Simulation summary

With BEEF-vdW, we obtain for Ba3In2O6 (space group I4/mmm) (+2% biaxial strain in the (110) plane) a calculated minimum vertical band gap of 1.180 eV.

Calculations on ZnHfO3 (space group R3c, rhombohedral) with HSE yield a calculated minimum vertical band gap of 5.338 eV, a directional harmonic mean hole mass ⟨1/m_h*⟩⁻¹ of 2.336 m_0, an arithmetic mean of the Voigt and Reuss shear moduli of 85.42 GPa, an aggregate Young's modulus Y (VRH) of 221.3 GPa, a C11 of 316.8 GPa and a C12 of 142.7 GPa.

Calculations on BaSrMgAs2 (space group Cmc21) with GGA-PBEsol yield a calculated minimum vertical band gap of 1.091 eV.

With HSE, we obtain for Ca2LaTaO6 (space group R-3, rhombohedral) a calculated minimum vertical band gap of 5.252 eV.

With HSE06+D3, we obtain for ClF (space group P2_1/c, monoclinic) (at 6 GPa) a calculated minimum vertical band gap of 3.744 eV.

With HSE, we obtain for Cu4Zn2Sn2Se7S (space group P1, triclinic) (at 1.5 GPa) a calculated minimum vertical band gap of 0.813 eV.

With GW (G₀W₀@r2SCAN), we obtain for double perovskite Cs2NaYI6 a calculated minimum vertical band gap of 5.536 eV. Experiment gives Cs2NaYI6 (P21/c) an optical gap of 3.65 eV (powder, diffuse reflectance).

With SG4, we obtain for ordered Sn0.5Ge0.5O2 (space group I-4m2, tetragonal) (-1.6% biaxial strain in the (001) plane) a calculated minimum vertical band gap of 1.920 eV.

Calculations on CdO (space group R3m) (+2% uniaxial strain along [0001]) with B3LYP+SOC yield a calculated minimum vertical band gap of 1.332 eV, a strain energy of 1.811 meV per atom and an applied uniaxial stress (σ > 0 for tension) of 1.777 GPa. Experimentally, unstrained CdO (Fm-3m) has a smallest direct gap of 2.28 eV.

Calculations on CsInCl2 (space group R-3m, rhombohedral) (on the lattice of CsInBr2) with M06-SX yield a calculated minimum vertical band gap of 4.248 eV.

Calculations on Sr2PtSe (space group R-3m, rhombohedral) with HSE12s yield a calculated minimum vertical band gap of 1.827 eV.

Calculations on LiTaIrAl (space group F-43m) (at 8 GPa) with HSE yield a calculated minimum vertical band gap of 2.121 eV.